1. SbAsN2, sheet, in-plane εxx = εyy = +1.5%: LAK ionization energy 5.1 eV
2. trigonal SnO2 (space group P3_121), +1% biaxial strain parallel to (10-10), zero out-of-plane strain: DFT-PBEsol calculated smallest direct gap 1.818 eV; vs measured: SnO2 (P42/mnm): band gap = 3.6 eV (n-type)
3. InBP2 (space group P3m1), +1% uniaxial strain along [0001]: MACE-MPA-0 (machine-learned potential) volume 18 Å³/atom
4. Ag: SCAN volume 17 Å³/atom; vs measured: volume = 16.87 Å³/atom (diffraction)
5. cubic Sr2NiWO6 (space group Fm-3m), under an applied pressure of 2 GPa: DFT-PBE (remark: doubtful) mean electron effective mass 0.70 m_e
6. monoclinic CdHg2Te3 (space group C2), -1.5% axial strain in the [100] direction: MACE-MPA-0 (machine-learned potential) volume 34 Å³/atom
7. D019 Ti3Al, -2.25% biaxial strain parallel to (0001), zero out-of-plane strain: EAM (force field) lowest optical phonon at the zone centre (negative if imaginary) 134.5 cm⁻¹
8. hexagonal TiTaS4 (space group P-6m2), under an applied pressure of 0.5 GPa: rev-vdW-DF2 volume 19 Å³/atom
9. monoclinic BaCaTi2O6 (space group Pm), under an applied pressure of 12 GPa: PW91 calculated smallest direct gap 2.086 eV
10. Li4TaBiV2O12 (space group R3), +2.4% biaxial strain in the (0001) plane, other dimensions held: DFT-PBEsol energy relative to the unstrained cell 8.246 meV/atom, mean in-plane stress, positive in tension 5.134 GPa
11. hexagonal BN, -2% (0001) biaxial strain: rev-vdW-DF2 lowest optical phonon at the zone centre (negative if imaginary) 35.83 cm⁻¹
12. orthorhombic CdVO3 (space group Cmmm): DFT (LDA) formation energy -1.7 eV/atom
13. rhombohedral SnSi4C5 (space group R3m): PET-OMAD-S (machine-learned potential) (remark: without LO-TO splitting) highest zone-center phonon frequency 898 cm-1
14. cubic Sr2TiFeO6 (space group Fm-3m), using the Sr2RuFeO6 cell parameters: MACE-MPA-0 (machine-learned potential) bulk modulus 132 GPa
15. trigonal Ag2ScAlO4 (space group P-3m1): revPBE (remark: without LO-TO splitting) highest zone-center phonon frequency 677 cm-1
16. hexagonal TiReSe4 (space group P-6m2): vdW-DF-cx (remark: doubtful: it includes the strain energy of another functional's geometry) formation energy -0.6 eV/atom